| Crystal | Space group | Functional | Remark | Formation energy [eV/atom] | expt. |
|---|---|---|---|---|---|
| AgBr2Cs | #129 | optB88-vdW | - | -1.35 | - |
| CrAs2Se6 | R3 | r²SCAN+rVV10 | - | -0.15 | - |
| Ag2Cl6Hf | #148 | PET-MAD-S 1.6+D3(BJ) (machine-learned potential) | - | -1.49 | - |
| CN5Ti3W3 | #156 | HSE06 | doubtful: it includes the strain energy of another functional's geometry | -0.77 | - |
| Co3Pt2Cu2 | C2/m | PBEsol | - | 0.00 | - |
| Al6Ga2Mn | #189 | MACE-MPA-0 (machine-learned potential) | - | -0.09 | - |
| LiPt2Zr | #123 | PBEsol | - | -0.87 | - |
| Ca2TaIr4Si3 | P-4m2 | optB86b-vdW | doubtful: it includes the strain energy of another functional's geometry | -0.81 | - |
| Fe5NiPdPt | #38 | PBEsol | - | -0.02 | - |
| ScSb | Pm-3m | vdW-DF-cx | - | -0.67 | ScSb (Fm-3m): formation enthalpy = -224 kJ/mol, or -1.161 eV/atom (298 K, direct synthesis calorimetry) |
| AgF2K | #51 | r2SCAN | - | -2.00 | - |
| CaO3Tl | #221 | MACE-MPA-0 (machine-learned potential) | - | -1.19 | - |
| rock-salt GaP | Fm-3m | WC | - | -0.06 | GaP (cubic, F-43m): formation enthalpy = -102.5 kJ/mol, or -0.5312 eV/atom (298 K) |
| Ti3Ni3Si2Ge | P-6 | PBEsol | - | -0.82 | - |
| Ca2Ir4ZnPb3 | P-4m2 | TM | - | 0.02 | - |
| N2NbZr | #12 | r2SCAN | - | -1.58 | - |